## CdCN2 [R-3m]
DD-RSH-CAM with spin-orbit coupling results
calculated band gap: 4.63 eV

## PtBa2O [I4/mcm]
HSE06 results
calculated band gap: 0.00 eV

## AlLi2O2F [P-3m1]
an optimally tuned hybrid results
calculated band gap: 10.80 eV

## BiCdO2Cl [P21/m]
HSE06 results
calculated band gap: 4.12 eV

## Sn2Pt3Se6 [R3m]
HSE06 results
calculated band gap: 1.08 eV

## NaCuHfSe3 [Cmcm]
HSE06 results
calculated band gap: 1.04 eV
experiment: NaCuHfSe3 (P21/m): band gap = 1.3 eV (powder, diffuse reflectance)

## MgLuF5 [C2/c]
HSE06 results
calculated band gap: 9.38 eV

## SnP2Se6 [R3]
HSE06 results
calculated band gap: 1.18 eV

## CsAlH4 [I41/amd]
r2SCAN results
calculated band gap: 4.70 eV

## CF5Cl [R3m]
HSE06 results
calculated band gap: 5.12 eV

## Sr3TiBi5 [P63/mcm]
r²SCAN+rVV10 results
calculated band gap: 0.00 eV

## Pb3SrGeSe5 [R3m]
HSE06 results
calculated band gap: 0.96 eV